Computed values

- rock salt SrO (space group Fm-3m, No. 225), (001) slab, thickness t = 15.6 Å: HSE06@PBE calculated band gap 3.82 eV [experiment: bulk SrO (Fm-3m): band gap = 5.8 eV]
- NiSi (space group Pmmn, No. 59), (100) slab, thickness t = 5.9 Å: GGA-PBEsol density of states within about 0.2 eV of the Fermi level 0.367 states/eV per atom
- TiAu, (110) film, about 7 Å thick, with Cu for the outermost Au: LDA magnetic moment 0.29 μB/atom
- ordered Ge0.25Si0.75O2 (space group Pmmm, No. 47), In dopant on a Si site (In_{Si}) (site 2 of 3), substituted fraction x = 1/12: LDA (remark: doubtful: it includes the strain energy of another functional's geometry) substitution energy 6.91 eV
- InP, (110) slab, thickness t = 12.5 Å: r²SCAN electron affinity 3.93 eV [experiment: electron affinity = 4.38 eV (single crystal, (110) face, photoelectric threshold minus gap)]
- NbCd3, film with its surfaces parallel to the (111) planes, thickness ~12 Å, Pb replacing the outermost Cd atoms: r²SCAN work function 3.87 eV
- Ta2Si (space group I4/mcm, No. 140), (101) slab, thickness t = 9.8 Å: WC density of states within about 0.2 eV of the Fermi level 0.842 states/eV per atom
- ZnSiN2 (space group P3m1, No. 156), (11-20) slab, thickness t = 9.2 Å: PBE0@PBE electron affinity 3.37 eV
- SrAg2As2 (space group P4/nmm, No. 129), (100) slab, thickness t = 6.6 Å: revPBE+D3(BJ) work function 4.15 eV
- Cd2AsPSe6, neutral Se antisite on the Cd site (Se_{Cd}) (site 2 of 2) in a sheet, simulation box of 30 atoms: WC (remark: doubtful) electron affinity 4.87 eV
- Ge6STe5 (space group P1, No. 1), In dopant on a Ge site (In_{Ge}) (site 1 of 6), substituted fraction x = 1/12: PET-OMat-S (machine-learned potential) (remark: doubtful) substitution energy -0.23 eV
- LiSbS2 (space group C2/c, No. 15): PET-OMat-S (machine-learned potential) formation energy -0.68 eV/atom
- CuPt-ordered GaAs0.5Sb0.5, (11-20) slab, thickness t = 8.3 Å: GGA-PBEsol ionization potential 4.73 eV
- MoSSe, P dopant on a S site (P_{S}) in a sheet, doped with 8.33% phosphorus: GGA-PBE net spin moment of the cell 1 μB, largest spin moment on one atom 0.135 μB
- alpha-quartz SiO2, (0001) slab, thickness t = 7.3 Å: PBE+D3(BJ) calculated smallest direct gap 3.651 eV [experiment: bulk SiO2 (P42/mnm): optical gap = 8.75 eV (single crystal, 290 K, optical absorption threshold)]
- Co2Pd (space group I4/mmm, No. 139), (110) slab, thickness t = 7.4 Å: GGA-PBEsol work function 4.92 eV